Compound; Symmetry; Case; measured; Theory; E_f [eV/atom]
monoclinic AgCrF4; P21/c; -; -; r²SCAN+U; -2.43
monoclinic BiSb3F20; C2; -; -; r²SCAN+rVV10; -2.33
monoclinic ordered Mg0.5Hg0.5F2; P21/c; -; -; r²SCAN+rVV10; -2.74
rhombohedral Ti2WRh9; R3m; -; -; r2SCAN; -0.55
tetragonal BiCdO2Br; I4mm; -; -; r²SCAN+rVV10; -1.27
hP12-tungsten diboride; P63/mmc; -; -; PBEsol; -0.38
cubic MgNbFe4; F-43m; -; -; r2SCAN; 0.02
orthorhombic Ca2PtO4; Cmmm; -; -; r2SCAN; -2.21
cubic PbMg24Ni7O32; Pm-3m; -; -; r²SCAN+U; -2.55
tetragonal ordered MgSe0.5S0.5; P-4m2; -; -; r²SCANh; -1.58
triclinic BiMg3V16O36; P1; -; -; r²SCAN+U; -2.44
monoclinic AgHC2O2; P21/c; -; -; r²SCAN+rVV10; -0.52
Nb12WO33; C2; -; -; r2SCAN; -2.84
cubic AlZr31N32; Pm-3m; -; -; r2SCAN; -1.90
cubic Ba2YPaO6; Fm-3m; -; -; r2SCAN; -3.61
KSn3As3; Pnma; -; -; HSE06; -0.28
Mg15In8SnP8N32; P1; -; -; r²SCANh; -0.80
cubic Ca12Be17O29; F-43m; -; -; r2SCAN; -3.06
tetragonal Fe5Ni3; P4/mmm; -; -; r2SCAN; -0.05
rhombohedral Pt9Ag17P; R3m; spin-paired calculation; -; r2SCAN; -0.06
CoSO4·H2O; C2/c; -; formation enthalpy -1199 kJ/mol for CoH2SO5, or -1.381 eV/atom (298.15 K, compiled experimental value); r²SCAN+U; -1.43
orthorhombic BaZn2O3; Cmc21; -; -; r2SCAN; -2.05
PtBe7Sn8As16; I-4; -; -; r2SCAN; -0.21
Al5Sb3Te3; Pmm2; -; -; r²SCANh; -0.43
Pr17Dy6LuO36; P1; -; -; r2SCAN; -3.67
hexagonal dipotassium ditelluride; P63/mmc; -; -; r2SCAN; -1.00
brownmillerite Sr2In2O5; Ima2; -; -; r²SCANh; -2.36
triclinic lithium metatantalate; P-1; spin-paired calculation; LiTaO3 (rhombohedral, R3c): formation enthalpy -2.935 eV/atom (powder, 298 K, oxide melt solution calorimetry with thermochemical cycle); r²SCANh; -2.86
TmFe3Si2; Pmmn; -; -; r2SCAN; -0.43
monoclinic sodium zirconium oxide; C2/c; -; -; HSE06; -2.61
orthorhombic ZnAlAsSe; Pmm2; -; -; r²SCAN+rVV10; -0.68
orthorhombic La3AlGe3; Imm2; -; -; r²SCAN+rVV10; -0.86